Computed values

When MgCdSn2O6 (R3) is calculated with r2SCAN+D3(BJ), the computed widest gap near the Fermi level is 2.180 eV and the computed gap between filled and empty levels is 2.180 eV.

We ran DFT (r2SCAN) on $\mathrm{Si_{Al}}$ (site 1 of 3) in GaAl$_{3}$O$_{6}$ (No. 146) (1 out of 12) and found that its computed widest gap near the Fermi level is 4.856 eV and its computed gap between filled and empty levels is 0.000 eV. As measured, GaAl3O6 (alloy, R-3c) has a band gap of 7.88 eV (film, XPS energy-loss onset).

We ran HSE06+D3(BJ) on In$_{5}$AlP$_{4}$As$_{2}$ (No. 156) and found that its computed widest gap near the Fermi level is 1.255 eV and its computed gap between filled and empty levels is 1.255 eV.

We ran r2SCAN0 on O substituting for Br in K4Br3Cl (Im-3m) (1 in 12) (remark: doubtful) and found that its computed widest gap near the Fermi level is 4.959 eV.

When neutral $\mathrm{Bi_{In}}$ in a sheet of BiInBr$_{6}$ (32-atom simulation cell, biaxially strained in-plane by +2.4%) is calculated with hybrid DFT (HSE06), the computed widest gap near the Fermi level is 4.008 eV and the computed gap between filled and empty levels is 4.008 eV.

We ran DFT (LDA) on $\mathrm{Ge_{Sb}}$ in TlSbO$_{2}$ (No. 99) (-2.25% biaxial strain in the (001) plane (indexed on the ordered cell), 1 in 8) and found that its computed widest gap near the Fermi level is 0.897 eV and its computed gap between filled and empty levels is 0.000 eV.

We ran AM05 on SnSiO4 (Cmmm) and found that its computed widest gap near the Fermi level is 2.204 eV and its computed gap between filled and empty levels is 2.204 eV.

When Cd$_{2}$SSe (No. 160) is calculated with r2SCAN+rVV10, the computed widest gap near the Fermi level is 1.009 eV and the computed gap between filled and empty levels is 1.009 eV.